DFT-HSE06 gives monoclinic HfSTe (P2<sub>1</sub>/m, No. 11) a computed E<sub>g</sub>^dir of 0.711 eV.
PBE0 gives trigonal BaTiSe<sub>3</sub> (P3m1, No. 156) (+4.5% shear strain between [0001] and [11-20]) a computed E<sub>g</sub>^dir of 1.970 eV. Experiment gives unstrained BaTiSe3 (P31c) a band gap of 0.2 eV (lowest absorption edge in polarised infrared transmission).
HISS gives rhombohedral CH<sub>6</sub>F<sub>6</sub>N<sub>3</sub>As (R-3m, No. 166) (on the lattice of CH6F6N3P) a computed E<sub>g</sub>^dir of 6.208 eV.
HSE06+D3(BJ) gives C14H4Se12 (P-1) a computed E<sub>g</sub>^dir of 1.837 eV.
N12-SX predicts that TlPbBr3 (R-3c) has a computed E<sub>g</sub>^dir of 3.140 eV.
TM predicts that Cs2SiF6 (Fm-3m) has a computed E<sub>g</sub>^dir of 7.144 eV.
B3LYP predicts that rhombohedral Na<sub>2</sub>AgTlF<sub>6</sub> (R3, No. 146) (-2% biaxial strain in the (11-20) plane) has a computed E<sub>g</sub>^dir of 3.100 eV.
DFT-HSE06 predicts that tetragonal Nb<sub>2</sub>Rh<sub>2</sub>TlSb (I-42d, No. 122) has a computed E<sub>g</sub>^dir of 0.960 eV, a modulus of rigidity (Hill average) of 67.30 GPa, a VRH Young's modulus of 178.8 GPa, a C<sub>11</sub> of 260.5 GPa, a C<sub>12</sub> of 129.2 GPa and a C<sub>13</sub> of 130.4 GPa.
B1WC gives trigonal Sr<sub>3</sub>Y<sub>2</sub>MoO<sub>9</sub> (P-3m1, No. 164) a computed E<sub>g</sub>^dir of 3.233 eV.
DD-RSH-CAM gives scheelite ScVO<sub>4</sub> a computed E<sub>g</sub>^dir of 4.884 eV. In experiments on ScVO4 (I41/amd), the optical gap is 3.49 eV (77 K, lowest band of the luminescence excitation spectrum).
r2SCANh predicts that monoclinic B<sub>2</sub>S<sub>2</sub>O<sub>9</sub> (C2, No. 5) (+0.5% biaxial strain in the (001) plane) has a computed E<sub>g</sub>^dir of 9.147 eV.
mBJ gives tetragonal Sr<sub>2</sub>Sc<sub>2</sub>O<sub>5</sub> (P4/mmm, No. 123) (-3% uniaxial strain along [100]) a computed E<sub>g</sub>^dir of 4.099 eV.
DD-PBE0 predicts that K2SrCdSb2 (P-4m2) (on the lattice of Rb2SrCdSb2) has a computed E<sub>g</sub>^dir of 1.073 eV.
DFT-r2SCAN gives monoclinic Cd<sub>4</sub>ZnHgSe<sub>5</sub>Te (Cm, No. 8) (-1.5% uniaxial strain along [001]) a computed E<sub>g</sub>^dir of 0.563 eV.
DFT (LDA) gives orthorhombic BaCu<sub>2</sub>SiSe<sub>4</sub> (I222, No. 23) (+1.6% uniaxial strain along [100]) a computed E<sub>g</sub>^dir of 0.726 eV. Experimentally, unstrained BaCu2SiSe4 (P3221) has a band gap of 2.62 eV (powder).
DD-RSH-CAM gives LiTiNO (Pmmn) a computed E<sub>g</sub>^dir of 2.582 eV.
DFT-HSE06 predicts that orthorhombic In<sub>4</sub>AlP<sub>4</sub>Sb (Imm2, No. 44) has a computed E<sub>g</sub>^dir of 0.993 eV.
HSEsol predicts that CsHgTlCl6 (P312) (+3% uniaxial strain along [11-20], other dimensions held) has a computed E<sub>g</sub>^dir of 3.202 eV.
mBJ predicts that orthorhombic InAl<sub>2</sub>Sb<sub>3</sub> (Imm2, No. 44) (+1.5% shear strain between [010] and [100]) has a computed E<sub>g</sub>^dir of 1.391 eV.
rVV10 predicts that perfluoronaphthalene (C<sub>10</sub>F<sub>8</sub>) has a computed E<sub>g</sub>^dir of 2.898 eV.
HSE06+D3 predicts that tetragonal SiH<sub>8</sub> (I-4m2, No. 119) (at 2 GPa) has a computed E<sub>g</sub>^dir of 8.320 eV and a direction-averaged hole mass m<sub>h</sub> (harmonic mean) of 1.889 m₀.
DD-PBE0 gives monoclinic AlNbO<sub>4</sub> (C2/m, No. 12) a computed E<sub>g</sub>^dir of 6.311 eV.
DFT-HSE06 predicts that tetragonal KNbO<sub>3</sub> (P4mm, No. 99) (+2% biaxial strain in the (110) plane) has a computed E<sub>g</sub>^dir of 3.733 eV, an E(ε) − E(0) of 6.242 meV atom⁻¹ and an average in-plane stress (tensile positive) of 4.139 GPa.
DFT-PBEsol gives hexagonal SiGe (P-6m2, No. 187) a computed E<sub>g</sub>^dir of 0.470 eV.
r2SCANh gives monoclinic ZrSnS<sub>2</sub>Se<sub>2</sub> (Cm, No. 8) (+3% biaxial strain in the (010) plane, other dimensions held) a computed E<sub>g</sub>^dir of 0.623 eV.
DFT (LDA) gives Y3ScAl4O12 (Pm) a computed E<sub>g</sub>^dir of 4.772 eV.
GAM predicts that trigonal InGa<sub>3</sub>P<sub>4</sub> (P3m1, No. 156) (-1% biaxial strain in the (10-10) plane) has a computed E<sub>g</sub>^dir of 1.293 eV.
DD-RSH-CAM predicts that cubic Rb<sub>2</sub>LiAsF<sub>6</sub> (Fm-3m, No. 225) has a computed E<sub>g</sub>^dir of 8.882 eV.
PBE0 predicts that orthorhombic Sb<sub>2</sub>S<sub>3</sub> has a computed E<sub>g</sub>^dir of 2.700 eV. When it is measured, the smallest direct gap is 1.72 eV (single crystal, direct, optical absorption).
DFT-r2SCAN gives tetragonal SrAg<sub>2</sub>F<sub>8</sub> (I422, No. 97) a computed E<sub>g</sub>^dir of 2.018 eV.
DFT-PBEsol gives tetragonal Cd<sub>4</sub>ZnS<sub>5</sub> (I-4m2, No. 119) a computed E<sub>g</sub>^dir of 1.122 eV.
DD-r2SCANH gives Cd3SiS2F6 (P-3m1) (on the lattice of Hg3SiS2F6) a computed E<sub>g</sub>^dir of 5.651 eV.